r2SCAN+rVV10 predicts that HgIn2Se4 [I-4] has an average volume per atom of 28.6 A^3/atom. When it is measured, the volume is 28.00 Å³/atom (diffraction).
r2SCAN predicts that CaZnNF [#166] has a calculated E_g (direct) of 1.88 eV.
r2SCAN+rVV10 predicts that AlPO4 [P-43n] (remark: without LO-TO splitting) has a highest phonon wavenumber at q = 0 (without LO–TO splitting) of 1241 1/cm.
r2SCAN gives perovskite ErScO₃ (remark: without LO-TO splitting) a highest phonon wavenumber at q = 0 (without LO–TO splitting) of 673 1/cm.
r2SCAN predicts that Rh6In2Sn3B2 [P-62m] has a magnetization M of 0.00 μB/atom.
r2SCAN+rVV10 predicts that Cu3VO4 [I-42m] has a formation energy from the elements of -1.36 eV atom⁻¹.
rev-vdW-DF2 gives Hf₂SeBr₅ [#8] a magnetization M of 0.12 μB/atom.
r2SCAN+rVV10 gives HgMo₃Se₆ [#187] an average volume per atom of 21.4 A^3/atom.
PBE gives YMgInTe₃ [#160] an average volume per atom of 34.7 A^3/atom.
r2SCAN gives lead magnesium niobate [#12] a D_calc of 8.15 g/cm3 and an atomization energy per atom of 5.52 eV atom⁻¹. Experimentally, Pb3MgNb2O9 (Pm-3m) has a density of 8.02 g/cm³.
PBEsol with the coupling to phonons gives ScTiAl₆ [#225] a linear specific heat coefficient of 8.40 mJ/(mol K²).
time-dependent LDA gives Re₃B₂C [#156] a TDDFT principal electron energy-loss peak position of 28.9 eV.